DFT results

Compound; Symmetry; System; Functional; Remark; Result; lab value
ordered W0.5Mo0.5Se2; P-6m2; neutral Se on the W site, supercell of 24 atoms; r²SCAN+D3(BJ); -; "calculated maximum bandgap in the neighbourhood of the Fermi energy 0.362 eV; calculated E_gap (HOMO-LUMO) 0.000 eV"; W0.5Mo0.5Se2 (monolayer, P63/mmc): optical gap = 1.57 eV (monolayer, 300 K, photoluminescence)
Cu2ZnSiSe4; I-4; Au substitutional on Zn, site fraction 1/4; AM05; -; "calculated maximum bandgap in the neighbourhood of the Fermi energy 0.547 eV; calculated E_gap (HOMO-LUMO) 0.000 eV"; Cu2ZnSiSe4 (Pmn21): band gap = 2.35 eV (roughly, a direct gap, at room temperature, by electrolyte electroreflectance, on a single crystal)
GaAl7N6P2; P1; -; r2SCAN; -; "calculated maximum bandgap in the neighbourhood of the Fermi energy 0.766 eV; calculated E_gap (HOMO-LUMO) 0.766 eV"; -
stishovite (SiO2); P42/mnm; P substituting for O, under +1% of biaxial strain in the (001) plane, 1 in 16; HSE06@PBE; doubtful; calculated maximum bandgap in the neighbourhood of the Fermi energy 2.117 eV; undoped SiO2 (P42/mnm): optical gap = 8.75 eV (single crystal, 290 K, optical absorption threshold)
monoclinic ZnWO4; -; neutral W on the Zn site, supercell of 24 atoms; PBEsol; doubtful: the moment doesn't fit the electron count, so bands are partly filled on this k-mesh; "calculated maximum bandgap in the neighbourhood of the Fermi energy 2.343 eV; calculated E_gap (HOMO-LUMO) 0.000 eV"; -
Cd2HgS2Se; P3m1; P substitutional on S (next to 3 Cd and 1 Hg), site fraction 1/12; PBE; -; "calculated maximum bandgap in the neighbourhood of the Fermi energy 0.206 eV; calculated E_gap (HOMO-LUMO) 0.000 eV"; -
ordered Cd0.5Zn0.5Se; P3m1; As substitutional on Se (next to 3 Cd and 1 Zn), site fraction 1/18; PBEsol; -; "calculated maximum bandgap in the neighbourhood of the Fermi energy 0.385 eV; calculated E_gap (HOMO-LUMO) 0.000 eV"; undoped Cd0.5Zn0.5Se (alloy, F-43m): band gap = 2.1 eV (experimental value quoted from Adachi's 2009 compilation)
ordered WSe1.25Te0.75; Pm; neutral Te vacancy defect (site 2 of 3), supercell of 24 atoms; rev-vdW-DF2; -; "calculated maximum bandgap in the neighbourhood of the Fermi energy 0.421 eV; calculated E_gap (HOMO-LUMO) 0.421 eV"; -
ordered Mg0.5Zn0.5O; P3m1; P substitutional on O (next to 3 Mg and 1 Zn), site fraction 1/18; PBE; -; "calculated maximum bandgap in the neighbourhood of the Fermi energy 0.668 eV; calculated E_gap (HOMO-LUMO) 0.000 eV"; Mg0.5Zn0.5O (alloy): band gap = 4.5 eV (film, metastable solid solution)
InGaAl2O6; Cm; Zn substitutional on Al (site 2 of 2), site fraction 1/6; PBEsol; doubtful; calculated maximum bandgap in the neighbourhood of the Fermi energy 2.538 eV; -
Hf2SnGeO8; Cmmm; neutral Ge on the Hf site, supercell of 24 atoms; PBEsol; -; "calculated maximum bandgap in the neighbourhood of the Fermi energy 1.731 eV; calculated E_gap (HOMO-LUMO) 1.731 eV"; -
LuScTa2O8; P2; neutral interstitial Ta, supercell of 24 atoms; PBE0; -; "calculated maximum bandgap in the neighbourhood of the Fermi energy 3.449 eV; calculated E_gap (HOMO-LUMO) 1.763 eV; total magnetization of the cell 1 μB; maximum spin magnetic moment on a single atom 0.284 μB"; -
GaAlO3; R-3; neutral Ga on the Al site, supercell of 40 atoms; HSE06@PBE; -; "calculated maximum bandgap in the neighbourhood of the Fermi energy 5.768 eV; calculated E_gap (HOMO-LUMO) 5.768 eV"; GaAlO3 (alloy, R-3c): band gap = 6.45 eV (film, XPS energy-loss onset)
alumotantite (AlTaO4); -; neutral H interstitial, supercell of 48 atoms; revPBE; -; "calculated maximum bandgap in the neighbourhood of the Fermi energy 3.393 eV; calculated E_gap (HOMO-LUMO) 0.000 eV"; -
ordered W0.75Mo0.25S2; P-6m2; neutral S vacancy defect (site 4 of 4), supercell of 48 atoms; HSE06@PBE; -; "calculated maximum bandgap in the neighbourhood of the Fermi energy 0.933 eV; calculated E_gap (HOMO-LUMO) 0.933 eV"; W0.75Mo0.25S2 (alloy, P63/mmc): band gap = 2.27 eV (1 layer, 300 K, scanning tunnelling spectroscopy)
SiP; -; As substituting for P (site 3 of 3) in a sheet, 1 in 18; AM05; -; "calculated maximum bandgap in the neighbourhood of the Fermi energy 1.817 eV; calculated E_gap (HOMO-LUMO) 1.817 eV"; -